crystal  symmetry  case  measured  theory  remark  result
CuGaSi2O6  R3, No. 146  external pressure of 5 GPa  -  HSE06  doubtful  hole conductivity effective mass (directional harmonic mean) 4.105 m0
ReSn3S6Se2  Pm, No. 6  -  -  r²SCAN+rVV10  -  magnetization M 0.11 Bohr magnetons per atom
Zr3TiSe8  Immm  -  -  r²SCAN  -  cell volume per atom 25.8 Å^3/atom
Pb3Zn3Se5Te  P3m1, No. 156  -  -  PBEsol  -  me* 0.81 m0
Sc2GeN  P63/mmc  -  -  SCAN  -  D(E) averaged from about 0.2 eV below to about 0.2 eV above EF 0.276 states/eV per atom
GaAl4BP6  Cm, No. 8  uniaxial strain ∥ [010]: +3%  -  MACE-MPA-0 (machine-learned potential)  -  strain-induced change in total energy 5.806 meV per atom; applied uniaxial stress (σ > 0 for tension) 3.143 GPa
Na2TiN2  P-3m1, No. 164  in the Cu2TiN2 lattice  -  PBEsol  -  calculated band-gap energy 0.00 eV
CaPdSn4  Cmcm  -  -  PBEsol  -  cell volume per atom 24.3 Å^3/atom
Ta4Fe2NiPdSn4  I-4, No. 82  -  -  MACE-MPA-0 (machine-learned potential)  -  Voigt–Reuss–Hill shear modulus 60.04 GPa; Young's modulus (Voigt–Reuss–Hill average) 162.8 GPa; elastic stiffness constant C11 280.0 GPa; elastic stiffness constant C12 142.7 GPa; elastic stiffness constant C13 138.2 GPa; elastic stiffness constant C33 291.1 GPa
Ga4TeSe3  Cm, No. 8  -  -  HSE06+D3  -  cell volume per atom 26.9 Å^3/atom
BaLa2FeS5  I4/mcm  spins alternating (101) planes  -  PBEsol  -  cell volume per atom 22.8 Å^3/atom
MgHgZn2TeSe3  Cc  -  -  PBEsol  -  me* 0.07 m0
BaCaSbBr  R-3m, No. 166  -  -  PBEsol  without LO-TO splitting  highest Γ-point phonon frequency 179 cm⁻¹
α-stannous selenide  Pnma, No. 62  shear strain of +3.38% between the [010] and [001] directions  -  r²SCAN+rVV10  -  mean NN distance 2.756 angstrom; shortest Sn–neighbor distance in the first coordination shell 2.756 angstrom; maximum distance from Sn to its first-shell neighbors 2.782 angstrom
Hf3Pd2In3  P-62m, No. 189  -  -  rev-vdW-DF2  doubtful: it includes the strain energy of another functional's geometry  heat of formation -0.45 eV atom⁻¹
BeAu2GeSe4  Ama2, No. 40  in the BeAg2GeSe4 lattice  -  r²SCAN  -  D(E) averaged from about 0.4 eV below to about 0.4 eV above EF 0.370 states/eV per atom
TiWGe  P4/nmm, No. 129  -  -  PBEsol  -  cell volume per atom 15.9 Å^3/atom
Cs3NbO2S2  Imm2, No. 44  -  -  HSE06  -  calculated direct band gap 4.087 eV
Cs2FeF5  P4/mmm, No. 123  in the Rb2FeF5 lattice  -  HSE06  -  mean NN distance 2.191 angstrom; average distance from the Cs site to its 10 nearest neighbors 3.032 angstrom
ZnPd2In  Fm-3m, No. 225  -  -  vdW-DF-cx  -  elastic stiffness constant C44 58.68 GPa; polycrystalline Poisson's ratio ν (Hill average) 0.427
HfTiAu2  C2/m, No. 12  -  -  HISS  -  D(E) averaged from about 0.2 eV below to about 0.2 eV above EF 0.301 states/eV per atom; spin polarization around the Fermi energy -9.06 %; max. atomic spin moment ms 1.385 μB
kesterite copper zinc tin selenide  I-4, No. 82  (110) in-plane biaxial strain of +0.75%  unstrained Cu2ZnSnSe4 (I-42m): volume 22.93 Å³/atom (diffraction)  PET-OMat-S+D3(BJ) (machine-learned potential)  -  cell volume per atom 23.1 Å^3/atom
TiS3 (titanium trisulphide)  P2_1/m, No. 11  shear strain of +4.5% between the [010] and [001] directions  -  GLLB-SC  -  me* 0.76 m0
Au2Ag6As  Immm, No. 71  in the Au2Ag6Sb lattice  -  r²SCAN  doubtful  D(E) averaged from about 0.2 eV below to about 0.2 eV above EF 0.319 states/eV per atom